Calculations on sinoite (disilicon dinitride oxide) (uniaxial strain ∥ [100]: +1.2%) with PBEsol yield a calculated minimum direct band gap of 5.122 eV.
Calculations on InGaAlAs3 (#8) with HSE06@PBE yield a calculated minimum direct band gap of 1.286 eV.
Calculations on Bi2O2Te (I4/mmm) with r2SCAN (remark: doubtful: the gap is so narrow that the bands may be crossed or inverted) yield a calculated minimum direct band gap of 1.408 eV.
Experimentally, Cu2S (γ) has a smallest direct gap of 1.83 eV (film, 300 K, transmission and reflection). With PBE0, we obtain for Cu2S (P43212) (-1% uniaxial strain along [110]) a calculated minimum direct band gap of 2.583 eV.
In experiments on InS (Pnnm), the smallest direct gap is 2.45 eV (single crystal, 290 K, electroreflectance). With r2SCAN+D3(BJ), we obtain for indium(II) sulfide (InS) (#160) a calculated minimum direct band gap of 1.265 eV.
Calculations on Zn2SnGeO6 (R3) (+0.8% biaxial strain in the (0001) plane) with vdW-DF-cx yield a calculated minimum direct band gap of 1.374 eV.
Calculations on a two-dimensional structure of boron nitride (BN) with PBE yield a calculated minimum direct band gap of 4.684 eV.
Experimentally, SiC (3C, F-43m) has a smallest direct gap of 6.0 eV (298 K). Calculations on 8H-carborundum with PBE yield a calculated minimum direct band gap of 2.857 eV.
With HSE06@PBE, we obtain for BAlNP (#26) a calculated minimum direct band gap of 1.828 eV.
When unstrained InGaO3 (β-Ga2O3 type, C2/m) is measured, the band gap is 3.3 eV (approximate). With PBE, we obtain for InGaO3 (#161) (uniaxial strain ∥ [11-20]: +0.8%) a calculated minimum direct band gap of 1.816 eV.
Experiment gives Ag2O (Pn-3m) a band gap of 1.2 eV (300 K). Calculations on cubic disilver oxide with PBE+D3(BJ) (remark: doubtful: the gap is so narrow that the bands may be crossed or inverted) yield a calculated minimum direct band gap of 0.052 eV.
With PBE, we obtain for Na4Cl3Br (#139) a calculated minimum direct band gap of 4.708 eV.
With PBEsol, we obtain for wurtzite SiGe (#186) a calculated minimum direct band gap of 0.388 eV.
Experiment gives Lu2O3 (Ia-3) a band gap of 5.5 eV (optical edge). Calculations on A-type lutetium sesquioxide with r2SCANh yield a calculated minimum direct band gap of 5.471 eV.
In experiments on Ba2BiTaO6 (R-3), the band gap is 3.2 eV (film, 40 nm, optical absorption). Calculations on cubic Ba2BiTaO6 (Fm-3m) with HSE06@PBE yield a calculated minimum direct band gap of 3.785 eV.
Calculations on NaCl-type barium monotelluride (uniaxial strain ∥ [001]: -1.2%) with PBEsol0 yield a calculated minimum direct band gap of 3.318 eV.
Calculations on MgZnSSe (#156) (uniaxial strain ∥ [0001]: +1.6%) with PBEsol0 yield a calculated minimum direct band gap of 3.570 eV.
Calculations on Ge3Si3N8 (#9) (-1.5% (100) biaxial strain) with PW91 yield a calculated minimum direct band gap of 3.575 eV.
With PBEsol0, we obtain for InAl3P4 (#156) ((11-20)-plane biaxial strain: +3%, cell clamped out of plane) a calculated minimum direct band gap of 2.778 eV.
Calculations on Ga3AlAs3Sb (#8) (uniaxial strain ∥ [001]: -1.6%) with HSE06@PBE yield a calculated minimum direct band gap of 1.127 eV.
Calculations on Cd6SeTe5 (P3m1) with PBEsol yield a calculated minimum direct band gap of 0.398 eV.
Calculations on In3Ga4AlTe8 (#156) with LDA yield a calculated minimum direct band gap of 0.229 eV.
With PBE, we obtain for Al2PAs (#8) (-0.8% (001) biaxial strain) a calculated minimum direct band gap of 1.808 eV.
With HSE06@PBE, we obtain for CaBaHfZrO6 (#6) (+3% strain along [100], no Poisson relaxation) a calculated minimum direct band gap of 5.553 eV.